Calculated properties

Task: estimate the LDA result for VZrC2 (P4/mmm).
Answer: K0 271 GPa

Q: What does PBEsol give for wurtzite AlN (P63mc) (at 20 GPa)?
A: The K0 is 276 GPa.
As measured, AlN (wurtzite, P63mc) has a bulk modulus of 208 GPa (powder, high-pressure XRD).

Task: estimate the r2SCAN result for fluorite-type Ga2Au.
Answer: K0 85 GPa

Q: What does PET-OMat-S (machine-learned potential) give for TiMoSi (P3m1)?
A: The K0 is 138 GPa.

Task: estimate the LDA result for zinc-blende AlAs (F-43m).
Answer: K0 76 GPa
When it is measured, the bulk modulus is 74 GPa (zincblende).

Q: What does PBEsol give for AgMo3 (Pm-3n)?
A: The K0 is 246 GPa.

Q: What does MACE-MPA-0 (machine-learned potential) give for VTiSi2 (P4/mmm)?
A: The K0 is 114 GPa.

Task: estimate the PBEsol result for WC-type NbN (P-6m2).
Answer: K0 339 GPa
In experiments on NbN (hexagonal epsilon-NbN, P63/mmc), the bulk modulus is 373.3 GPa (ceramic, 300 K, ultrasonic interferometry).

Q: What does PET-OMat-S (machine-learned potential) give for NbTiCN (P3m1)?
A: The K0 is 239 GPa.

Task: estimate the PET-OMAD-S (machine-learned potential) result for GaScPAs (R3m) (in the unit cell of InGaPAs).
Answer: K0 67 GPa

Q: What does PBE give for NaCl-type LiBr?
A: The K0 is 26 GPa.
Measurements on LiBr (Fm-3m) find a bulk modulus of 23.8 GPa (rocksalt, 293 K).

Q: What does r2SCAN give for HfZr2CN2 (I4/mmm)?
A: The K0 is 258 GPa.

Q: What does PBEsol give for B2AlPSb2 (I-4m2)?
A: The K0 is 89 GPa.

Q: What does PET-OMAD-S (machine-learned potential) give for CuAu-type BiLi?
A: The K0 is 38 GPa.

Task: estimate the EAM (force field) result for Al5Ag (P2/m).
Answer: K0 91 GPa

Task: estimate the RPBE result for AlRu (Pm-3m) (in the unit cell of NiAl).
Answer: K0 304 GPa
When unstrained AlRu (Pm-3m) is measured, the bulk modulus is 208 GPa (polycrystal, experimental column of Table 8).

Task: estimate the PBEsol result for L10 CuAu (P4/mmm) (at 6 GPa).
Answer: K0 203 GPa
Measurements on CuAu (alloy, Fm-3m) at ambient pressure find a bulk modulus of 163 GPa ((C11+2C12)/3 from measured elastic constants).

Q: What does PET-OMAD-S (machine-learned potential) give for ordered Sn0.5Si0.5O2 (I41/a)?
A: The K0 is 199 GPa.

Task: estimate the PBEsol result for AuAg2Sb (P3m1).
Answer: K0 101 GPa

Q: What does rigid-ion Morse (force field) give for rock-salt SrO?
A: The K0 is 76 GPa.
In the lab, SrO (Fm-3m) shows a bulk modulus of 91 GPa (powder, high-pressure X-ray diffraction).

Task: estimate the PET-OMat-S (machine-learned potential) result for AlGaInP3 (P3m1).
Answer: K0 71 GPa

Q: What does PBEsol give for rock-salt YN (Fm-3m)?
A: The K0 is 171 GPa.

Q: What does PET-OMAD-S (machine-learned potential) give for Sn2SrSi2 (P-3m1)?
A: The K0 is 45 GPa.

Q: What does LDA give for NaCl-type BaTe?
A: The K0 is 36 GPa.
Experiment gives it a bulk modulus of 29.4 GPa.

Q: What does PET-OMAD-S (machine-learned potential) give for Heusler YPd2Pb (Fm-3m)?
A: The K0 is 103 GPa.

Q: What does PBEsol give for ordered KLiTe0.75S0.25 (I4mm)?
A: The K0 is 21 GPa.

Q: What does PBEsol give for tetragonal PtS?
A: The K0 is 150 GPa.

Q: What does r2SCAN give for Al2TaTi (P4/mmm)?
A: The K0 is 143 GPa.

Task: estimate the PET-OMAD-S (machine-learned potential) result for Heusler GaCu2Sc.
Answer: K0 109 GPa

Q: What does PBEsol give for AuCu3-type In3Y (Pm-3m) (in the unit cell of YSn3)?
A: The K0 is 49 GPa.

Task: estimate the PBEsol result for NbTiSiGe (Cmm2).
Answer: K0 151 GPa

Q: What does PET-OMAD-S (machine-learned potential) give for cubic GaAs (at 8 GPa)?
A: The K0 is 101 GPa.
Experiment gives GaAs (cubic, F-43m) at ambient pressure a bulk modulus of 75 GPa.